Compound & Symmetry & System & Functional & Result & observed \\
\hline
Be4TeO7 & F-43m & at 3 GPa & PBE0@PBE & computed lowest direct bandgap 4.149 eV & - \\
rhombohedral In2PBi & No. 160 & on the lattice of In2PSb & r²SCAN & N(E) within ~0.2 eV of EF 0.088 states/eV per atom & - \\
hexagonal Mg10LiPb & No. 189 & - & GGA-PBE & E_f -0.02 eV/atom & - \\
rhombohedral PdPtAl4 & No. 166 & at 7.5 GPa & GGA-PBE & computed VBM–CBM gap 0.00 eV & - \\
PbSb2Te4 & - & sheet & r²SCAN & IP 5.15 eV & - \\
orthorhombic Li4C2PN3 & No. 38 & +2.4% uniaxial strain along [001] & GGA-PBEsol & V/N 14.4 Å³/atom & - \\
tetragonal TiVO4 & No. 119 & started as Imm2 & LDA & N(E) within ~0.4 eV of EF 0.469 states/eV per atom; spin polarisation near the Fermi level 65.49 %; largest local spin magnetic moment μ_spin 0.752 μ_B; total-energy difference E − E_P21/c 21.58 meV per atom & - \\
Sn4S5Se3 & R3m & -0.75% uniaxial strain along [1-100] & GGA-PBEsol & hole effective mass mh* harmonically averaged over directions 0.666 mₑ; strain energy per atom 0.311 meV per atom; σ_uniaxial (tensile > 0) -0.507 GPa & - \\
tetragonal Pb2SnTi3O9 & No. 123 & at 2 GPa & GGA-PBE & relative volume variation -1.123 % & - \\
defect chalcopyrite ZnAl2Se4 & - & -1% uniaxial strain along [001] & PET-OMat-S (machine-learned potential) & V/N 24.8 Å³/atom & unstrained ZnAl2Se4 (I-4): volume 23.58 Å³/atom (diffraction) \\
orthorhombic LuGe2 & No. 65 & +1% biaxial strain in the (100) plane & r²SCAN & N(E) within ~0.2 eV of EF 0.364 states/eV per atom; strain energy per atom 1.923 meV per atom; average in-plane stress (tensile positive) 1.458 GPa & - \\
trigonal CaSc2Si2O8 & No. 165 & -0.8% biaxial strain in the (0001) plane & GGA-PBE & computed VBM–CBM gap 4.82 eV & - \\
Pt4CuAl10 & I4/mmm & +1.2% uniaxial strain along [110] & GGA-PBE & N(E) within ~0.4 eV of EF 0.368 states/eV per atom; strain energy per atom 0.694 meV per atom; σ_uniaxial (tensile > 0) 1.049 GPa & - \\
WMoS2Se2 & P-6m2 & -0.5% uniaxial strain along [1-100] & HSE06@PBE & computed lowest direct bandgap 1.125 eV & WMoS2Se2 (alloy, P63/mmc): optical gap 1.74 eV (nanostructure, UV-Vis absorbance) \\
rhombohedral ScGaO3 & No. 148 & - & GGA-PBE & mass density 4.923 g/cm3; mean nearest-neighbour distance 1.989 Å; cell parameter a 5.213 Å; unit-cell edge length c 13.99 Å; average distance from the Sc site to its 6 nearest neighbors 2.135 Å & - \\
rhombohedral ordered Sc0.8In0.2N & No. 166 & - & SevenNet-0 (machine-learned potential) & E_f -1.51 eV/atom & - \\